DFT results

- AlIr (Pm-3m, cubic), on the lattice of NiAl: LDA (remark: doubtful) DOS within ~0.2 eV of EF 0.167 states/eV per atom, ⟨vF⟩ 5.957 10⁵ m/s
- NbO2 (Pbca), +2% biaxial strain in the (001) plane: MACE-MPA-0 (machine-learned potential) mean atomic volume 11.6 A^3/atom; vs measured: unstrained NbO2 (I41/a): volume = 11.59 Å³/atom (diffraction)
- ScGaAl2O6 (R3), R3 order with 75% unlike pairs: PBE (remark: doubtful: it includes the strain energy of another functional's geometry) energy per atom referenced to the R3-ordered phase with 100% unlike pairs 12.00 meV/atom
- Co2NiSi6 (P-3m1), at 4 GPa: PBEsol volume change -2.005 %
- tetragonal O3W (P4/nmm, tetragonal), -1.6% biaxial strain in the (001) plane: WC lowest q = 0 optical phonon frequency ν_opt (minus sign if imaginary) -126.3 cm⁻¹
- Mn2MoO7Sn (Cm, monoclinic): PBE magnetic moment per atom 0.91 μB/atom
- Ga2PSb (P-4m2), on the lattice of Ga2AsSb: LDA elastic stiffness constant C44 47.22 GPa, Poisson's ratio (Voigt–Reuss–Hill average) 0.198, longitudinal wave velocity of the polycrystalline aggregate 4.629 km s⁻¹, speed of sound (shear waves, polycrystal) 2.840 km s⁻¹, Debye temperature from elastic wave velocities 319.3 K
- Fe2Ni (P-3m1, trigonal): r2SCAN mean atomic volume 11.5 A^3/atom
- FeGe4Mn (I422, tetragonal), +2% biaxial strain in the (100) plane: PBE DOS within ~0.2 eV of EF 0.566 states/eV per atom, spin polarization ratio near the Fermi energy -27.59 %, maximum atom-resolved spin moment 1.524 Bohr magnetons
- HfN8Si5 (I-4, tetragonal): PBE (remark: doubtful: it includes the strain energy of another functional's geometry) ΔEf -1.09 eV atom⁻¹
- m-Li2O3Zr, +1.5% biaxial strain in the (001) plane: MACE-MPA-0+D3(BJ) (machine-learned potential) mean atomic volume 10.3 A^3/atom
- KLaTi2O6 (Amm2): HSEsol calculated Eg (direct) 3.920 eV
- bcc Fe, +3% biaxial strain in the (001) plane, other dimensions held: EAM (force field) elastic strain energy 24.87 meV/atom, average of the two in-plane principal stresses (tension taken as positive) 10.78 GPa
- CaMg4Y (P-6m2, hexagonal): PET-OMat-S (machine-learned potential) ΔEf -0.09 eV atom⁻¹
- CoIn2Ni (P4/mmm, tetragonal): PBE DOS within ~0.2 eV of EF 0.535 states/eV per atom, ⟨vF⟩ 4.818 10⁵ m/s, spin polarization ratio near the Fermi energy -5.37 %, maximum atom-resolved spin moment 0.599 Bohr magnetons
- kappa-AlCCo3, +1.5% shear strain between [110] and [001]: PBEsol avg. NN distance rNN 1.989 Å, minimum first-shell distance around C 1.840 Å, maximum first-shell C–neighbour separation r_max 1.840 Å
- LaB6 (Pm-3m): LDA incompressibility 190 GPa; vs measured: bulk modulus = 170 GPa (single crystal, 200 K, ultrasonic)
- Pt2S2SeSnTe3, 2D sheet, +1.2% uniaxial strain along a shortest lattice vector: r2SCAN+rVV10 me* 1.12 m₀
- N3NbTi2 (P-3m1, trigonal), -0.75% uniaxial strain along [0001]: PBE mean atomic volume 10.0 A^3/atom
- GeN4Si2 (P21/m, monoclinic): HSE06@PBE calculated Eg (direct) 5.558 eV
- Cs2S3 (Cmc21, orthorhombic): PBEsol static relative permittivity 7.6
- Zr2V3N5 (R-3m): PBE calculated band gap 0.00 eV
- CsRbMgSe2 (P-4m2): PET-OMat-S+D3(BJ) (machine-learned potential) mean atomic volume 34.6 A^3/atom
- Fe2RbSe3 (Cmcm, orthorhombic), on the lattice of CsFe2Se3: AM05 DOS within ~0.4 eV of EF 0.780 states/eV per atom, spin polarization ratio near the Fermi energy 19.75 %, maximum atom-resolved spin moment 2.585 Bohr magnetons